DFT results

With SevenNet-l3i5 (machine-learned potential), we obtain for ordered TiW₀.₅Mo₀.₅C₂ (C2/m, No. 12) a shear modulus (Hill average) of 138.7 GPa, a Young's modulus (Hill average) of 357.5 GPa, a Poisson's ratio (Hill average) of 0.289, a longitudinal speed of sound in a polycrystal of 7.397 km/s, a transverse speed of sound in a polycrystal of 4.032 km/s and an elastic Debye temperature of 615.3 K.
Calculations on a P-for-S substitution (P_S) (site 3 of 3) in S3 Se3 Sn2 Zr1 (P3m1, No. 156) (1 in 12) with DFT (LDA) yield a net spin moment of the cell of 1 μB and a largest spin moment on one atom of 0.481 μB.
Calculations on C1 Ge4 Si2 Sn3 (C2, No. 5) with WC (remark: doubtful: it includes the strain energy of another functional's geometry) yield an energy of mixing from Si5CGe4 and Sn5CGe4 in the I-4 structure of 5.205 meV/atom.
Calculations on a Sr-for-Ba substitution (Sr_Ba) in ordered LiBa₀.₅Ca₀.₅P (P3̄m1, No. 164) (1 in 4) with hybrid DFT (HSE06) yield a calculated widest gap near the Fermi level of 1.433 eV and a calculated gap between filled and empty levels of 1.433 eV.
Calculations on a Se-for-S substitution (Se_S) in Nb3 S1 (C2, No. 5) (1 in 8) with r²SCAN+D3(BJ) yield a density of states within about 0.4 eV of the Fermi level of 0.584 states/eV per atom.
With hybrid DFT (HSE06), we obtain for the (010) face of Al1 Cu1 Se1 Te1 (Cc, No. 9) (8.2 Å film) a calculated band gap of 2.24 eV.
With DFT (LDA), we obtain for the (010) face of Cu2 Se3 Si1 (Cc, No. 9) (17.4 Å film) (remark: doubtful: it includes the strain energy of another functional's geometry) a surface energy of 0.61 J/m².
With GAM, we obtain for the (110) surface of wolframite-type ScNbO4 (P2/c) (3.7 Å film) an ionization energy of 6.89 eV.
Calculations on Ag1 O6 V2 (P1̄, No. 2) with hybrid DFT (HSE06) yield a calculated band gap of 1.85 eV.
With MACE-MPA-0 (machine-learned potential), we obtain for a neutral Mn-on-Co antisite (next to 6 Fe and 2 Mn) in MnFe5Co6 (Immm) (24-atom cell, from the pure elements) a formation energy of 0.64 eV.
With PBEsol+D3(BJ), we obtain for Li substituting for Se (site 1 of 2) in GaSe (P-6m2) (1 in 16) (remark: doubtful: the moment doesn't fit the electron count, so bands are partly filled on this k-mesh) a net spin moment of the cell of 0.778 μB and a largest spin moment on one atom of 0.057 μB.
Calculations on the (101̄0) face of K2 Mg2 O7 Si2 (P3̄1m, No. 162) (4.4 Å film) with sX-LDA yield an electron affinity of 1.23 eV.
Calculations on a Ge-for-Al substitution (Ge_Al) (3-fold site) in Al2 Ga2 N3 P1 (R3m, No. 160) (1 in 8) with DFT (r2SCAN) yield a substitution energy of 3.85 eV.
With DFT (PBEsol), we obtain for the (100) face of Au4 Ce1 Zn2 (I4/mmm, No. 139) (3.5 Å film) a mean distance to the nearest neighbour of 2.804 Å, a distance between the film's outermost nuclei of 2.785 Å and a shortest distance between two atoms of 2.593 Å.
With MGGAC, we obtain for a neutral interstitial H atom (Hᵢ) in ordered Ga₀.₂₅Al₀.₇₅N (I4̄2m, No. 121) (40-atom cell) a calculated widest gap near the Fermi level of 4.179 eV and a calculated gap between filled and empty levels of 0.000 eV. In the lab, Ga0.25Al0.75N (alloy, wurtzite, P63mc) shows a band gap of 5.25 eV (film, 300 K, deep-UV photoluminescence).
Calculations on a (110)-cut slab of Fe2 Rh1 Ti1 (about 8 Å thick) with DFT (PBEsol) (remark: doubtful) yield a magnetic moment of 1.10 μB per atom.
With OFR2, we obtain for a neutral Cu monovacancy (V_Cu) in Cu3 O12 Ti4 (Im3̄, No. 204) (38-atom cell, from the pure elements) (remark: doubtful: it includes the strain energy of another functional's geometry) a formation energy of 3.09 eV.
Calculations on a Fe-for-Sc substitution (Fe_Sc) in yttrium scandate (YScO₃) (Pnma, No. 62) (12.5% Fe) with DFT (r2SCAN) (remark: doubtful: two programs disagree under PBEsol) yield a net spin moment of the cell of 5 μB and a largest spin moment on one atom of 4.056 μB.
With optB88-vdW, we obtain for a Cd-for-Zr substitution (Cd_Zr) (15-fold site) in Mn5Si3-type Zr₅Si₃ (1 in 20) a density of states within about 0.4 eV of the Fermi level of 0.545 states/eV per atom.
Calculations on Ag substituting for Cu in Ca2Pt3CuGa4 (P-4m2) (1 in 4) with r²SCAN+D3(BJ)-ATM yield a density of states within about 0.4 eV of the Fermi level of 0.450 states/eV per atom.
With DFT (PBEsol), we obtain for Li substituting for Mn in MnFePt3Ni3 (P-4m2) (1 in 4) a density of states within about 0.4 eV of the Fermi level of 0.826 states/eV per atom, a spin polarisation near the Fermi level of -6.11 %, a net spin moment of the cell of 34.48 μB and a largest spin moment on one atom of 3.546 μB.
With CHGNet 0.3.0+D3(BJ) (machine-learned potential), we obtain for Mo1 O5 Zr1 (C2/c, No. 15) a volume of 16.3 Å³ per atom.
Calculations on NpCo2 (Fd-3m) with DFT (PBEsol) (remark: doubtful) yield a density of states within about 0.4 eV of the Fermi level of 2.040 states/eV per atom.
Calculations on a two-dimensional structure of Se4 Sn1 Zr1 (P2₁/m, No. 11) (2 layers) with rVV10 yield a calculated smallest direct gap of 0.808 eV.
With DFT (PBEsol), we obtain for a neutral Ru monovacancy (V_Ru) (next to 4 Nb and 8 Ru) in Nb1 Ru6 Ti1 (P4/mmm, No. 123) (32-atom cell) a density of states within about 0.4 eV of the Fermi level of 1.160 states/eV per atom.
With mBEEF, we obtain for a neutral Nb monovacancy (v_Nb) in Nb1 O4 V1 (Pmma, No. 51) (24-atom cell, from the pure elements) (remark: doubtful: it includes the strain energy of another functional's geometry) a formation energy of 4.38 eV.
Calculations on a W-for-Au substitution (W_Au) in beta-Ti₃Au (1 in 8) with DFT (PBEsol) yield a density of states within about 0.4 eV of the Fermi level of 1.192 states/eV per atom.
Calculations on Ta4CoIr3Ge4 (Pm) with PET-OMat-S (machine-learned potential) yield a transverse speed of sound in a polycrystal of 2.335 km/s and an elastic Debye temperature of 313.7 K.
With BLYP, we obtain for the (101̄0) face of Co1 Pd1 Sn2 (P3̄m1, No. 164) (10.2 Å film) a work function of 3.89 eV.
With DFT (PBEsol), we obtain for a neutral interstitial C atom (Cᵢ) in Hf1 Si2 Ti2 (P4/mbm, No. 127) (30-atom cell) a density of states within about 0.4 eV of the Fermi level of 0.615 states/eV per atom.
With PBEsol+DMFT, we obtain for an Al-for-Co substitution (Al_Co) (site 3 of 3) in tricobalt tellurate (Co₃TeO₆) (R3, No. 146) (1 in 12) (remark: not the ground state) a largest lasting moment of a d shell in the paramagnet of 2.852 μB and a largest instantaneous moment of a d shell of 2.885 μB.
With DFT (PBEsol), we obtain for the (11-20) surface of SrMgZn2 (R-3m) (9.2 Å film) a mean distance to the nearest neighbour of 2.788 Å, a distance between the film's outermost nuclei of 7.406 Å and a shortest distance between two atoms of 2.583 Å.